When CrF2 (P21/c) is measured, the volume is 12.96 Å³/atom (diffraction). According to PBE0, CrF$_2$ [P2$_1$/c, No. 14] has an average volume per atom of 13 A^3/atom.
At the r2SCAN+rVV10 level, NiAs-type BaO shows an average volume per atom of 20 A^3/atom.
At the r²SCAN level, Rb$_2$V$_2$OS$_2$ [I4/mmm, No. 139] shows an average volume per atom of 21 A^3/atom.
At the r2SCAN+U level, BeFeF$_5$ [C2/c, No. 15] shows a site magnetic moment (max.) of 4.11 μB, a net magnetization of 0.00 T and a lowest energy among non-FM spin configurations, referenced to FM of -44 meV per magnetic atom.
According to r²SCAN, CoTc$_2$O$_8$ [C2/c, No. 15] has an average volume per atom of 15 A^3/atom.
At the r²SCAN level, Y$_5$Sc$_3$O$_{12}$ [P$\bar{1}$, No. 2] shows an average volume per atom of 13 A^3/atom.
At the r²SCAN level, CoZrNb$_2$S$_6$ [P6$_3$22, No. 182] shows a net spin moment of 0.1 Bohr magnetons per atom.
At the HSE06 level, Cs2SiSb2 [Ibam] shows a calculated minimum direct band gap of 1.60 eV.
According to GGA-PBE, NaIn$_2$GaF$_6$ [Fm$\bar{3}$m, No. 225] has a bulk modulus B$_0$ of 41 GPa.
At the GGA-PBE level, IrAs2 [Pa-3] shows a heat of formation of -0.3 eV/atom.
At the r2SCAN+D4 level, POBr$_3$ [Pnma, No. 62] shows a net spin moment of 0.0 Bohr magnetons per atom.
At the r²SCAN level, KNaCd2P2 [Pnnm] shows a net spin moment of 0.0 Bohr magnetons per atom.